Computed values

## indium aluminum arsenide (InAl2As3) (space group P3m1, trigonal)
revPBE results
calculated E_gap: 0.63 eV

## silver bismuth oxide (Ag2BiO3) (space group Pc, monoclinic)
vdW-DF-cx results
calculated E_gap: 0.75 eV
experiment: Ag2BiO3 (Pnn2): optical gap = 1.25 eV (roughly, at an unstated temperature, by spectroscopic ellipsometry, on a polycrystal)

## barium zirconium titanium oxide (Ba2ZrTiO6) (space group P4mm, tetragonal), +2% uniaxial strain along [100]
GLLB-SC results
calculated E_gap: 4.81 eV
experiment: unstrained Ba2ZrTiO6 (alloy, Pm-3m): band gap = 3.3 eV (diffuse reflectance)

## Cd4S3Se (space group P3m1, trigonal)
PBEsol+SOC results
calculated E_gap: 0.56 eV

## In2PAs (space group P-4m2, tetragonal)
rSCAN results
calculated E_gap: 0.50 eV

## InAlPSb (space group Pmm2), +1.5% shear strain between [010] and [100]
WC results
remark: doubtful: the gap is so narrow that the bands may be crossed or inverted
calculated E_gap: 0.12 eV

## SnGeS4 (space group P-3m1)
GW (G0W0@PBE) results
calculated E_gap: 1.28 eV

## hafnium zirconium oxide (HfZrO4) (space group I4_1/a, tetragonal)
GGA-PBEsol results
calculated E_gap: 4.22 eV

## W3VS7Se (space group P3m1, trigonal), +2% biaxial strain in the (0001) plane, other dimensions held
GGA-PBE results
calculated E_gap: 0.00 eV

## RbAuBr4 (space group P21/c)
MS2 results
calculated E_gap: 1.90 eV

## β-Si3N4 (space group P63/m)
HSE06@PBE results
calculated E_gap: 5.71 eV
experiment: Si3N4 (amorphous): band gap = 5.0 eV (approximate value)

## scandium indium nitride (Sc2InN3) (space group P-3m1, trigonal)
LDA results
calculated E_gap: 0.93 eV

## MnZn3 (space group R-3m)
GGA-PBEsol results
remark: not the ground state
calculated E_gap: 0.00 eV

## Rb2Ca2AsSb (space group P4mm, tetragonal), +0.5% biaxial strain in the (001) plane
GW (G0W0@PBE) results
calculated E_gap: 2.26 eV

## Mg6S5Se (space group P3m1, trigonal), +2% biaxial strain in the (10-10) plane
PBE0@PBE results
calculated E_gap: 4.17 eV

## PbCdSeTe (space group Amm2, orthorhombic), at 2 GPa
GGA-PBE results
calculated E_gap: 0.00 eV

## CdGa2Se4 (space group P1)
HSE06@PBE results
calculated E_gap: 1.48 eV
experiment: CdGa2Se4 (I-4): band gap = 2.43 eV

## gallium aluminum nitride (GaAlN2) (space group Cm, monoclinic), -0.5% uniaxial strain along [010]
HSE06@PBE results
calculated E_gap: 4.26 eV

## Na4SnS4 (space group P-421c), +2% uniaxial strain along [110], other dimensions held
HSE06@PBE results
calculated E_gap: 3.03 eV
experiment: unstrained Na4SnS4 (tetragonal, second modification): band gap = 3.25 eV

## tungsten molybdenum oxide (W3MoO8) (space group P-6m2, hexagonal)
HSE results
calculated E_gap: 0.79 eV

## sodium lithium sulfide (NaLiS2) (space group P3m1, trigonal)
HSE results
calculated E_gap: 2.29 eV

## gadolinium aluminum oxide (GdAlO3) (space group R-3c, rhombohedral)
HSE results
calculated E_gap: 6.43 eV
experiment: GdAlO3 (Pnma): optical gap = 7.08 eV (host exciton energy)

## Zn3S2Se (space group P3m1, trigonal)
r²SCAN results
calculated E_gap: 2.11 eV

## magnesium zinc oxide (MgZnO2) (space group P4/mmm, tetragonal), +2% biaxial strain in the (001) plane
GW (G0W0@PBE) results
calculated E_gap: 2.65 eV
experiment: MgZnO2 (alloy, P63mc): band gap = 4.5 eV (film)